Simulation summary

[optB88-vdW] orthorhombic Ni1 Sc3 Zn2 (space group Cmmm): V/N = 17.2 Å^3/atom
[MACE-MPA-0 (machine-learned potential)] monoclinic Bi1 Br1 O2 Sr1 (space group P21/m): V/N = 23.7 Å^3/atom; vs measured: Bi1 Br1 O2 Sr1 (Cmcm): volume = 20.88 Å³/atom (diffraction)
[MACE-MPA-0 (machine-learned potential)] monoclinic Hf1 Mg1 O6 Y2 (space group P21/c): V/N = 12.4 Å^3/atom
[MACE-MPA-0 (machine-learned potential)] rhombohedral Al4 Pt1 Si1 (space group R-3m): V/N = 17.5 Å^3/atom
[r²SCAN] monoclinic P8 Si1 Sn3 Zn4 (space group C2): V/N = 21.6 Å^3/atom
[PBEsol] triclinic Ba2 Se3 (space group P-1): V/N = 33.0 Å^3/atom
[r²SCAN] monoclinic Cu1 O7 P2 Zn1 (space group C2/c): V/N = 10.8 Å^3/atom
[r²SCAN] hexagonal Co1 Nb2 Ni3 (space group P63/mmc) (remark: doubtful): V/N = 12.8 Å^3/atom
[rVV10] AsP (space group R-3m): V/N = 21.4 Å^3/atom
[OFR2] A15 Nb3Sn (space group Pm-3n): V/N = 18.3 Å^3/atom; vs measured: volume = 18.49 Å³/atom (diffraction)
[PBEsol] orthorhombic Al2 Mn1 (space group Fddd): V/N = 13.1 Å^3/atom
[PBEsol] triclinic Ca3 Ni4 Sr5 (space group P1): V/N = 31.6 Å^3/atom
[SevenNet-l3i5 (machine-learned potential)] monoclinic Hf1 Ni2 Ti1 (space group P21/m): V/N = 14.9 Å^3/atom
[PET-OMat-S (machine-learned potential)] orthorhombic Ge2 Nb2 Pd1 Pt1 (space group Pmc21): V/N = 16.2 Å^3/atom
[PBEsol+SOC] cubic Zr (space group Fm-3m): V/N = 22.2 Å^3/atom; vs measured: Zr (Im-3m): volume = 23.72 Å³/atom (diffraction)
[PBEsol] orthorhombic Cu1 Ir1 (space group Pmmn): V/N = 13.0 Å^3/atom
[rev-vdW-DF2] monoclinic Mo5 Se9 Te1 (space group Cm): V/N = 21.0 Å^3/atom
[HSE06] Y2BiPS2 (space group P-4m2): V/N = 22.0 Å^3/atom
[PBEsol] Y6CuSe3S2 (space group C2/m): V/N = 22.0 Å^3/atom
[SevenNet-0 (machine-learned potential)] Ti3MoGa2 (space group P4/mmm): V/N = 16.1 Å^3/atom
[PBEsol] orthorhombic Co4 Mo4 Rh7 Ru1 (space group Fmm2): V/N = 13.0 Å^3/atom
[HSE06+D3] ZrSnS4 (space group P21/m): V/N = 23.5 Å^3/atom
[r2SCAN+D3(BJ)-ATM] rhombohedral Bi2 Ca1 Li2 Na2 (space group R-3m): V/N = 25.9 Å^3/atom
[EAM (force field)] orthorhombic Co1 Pd2 (space group Immm): V/N = 13.7 Å^3/atom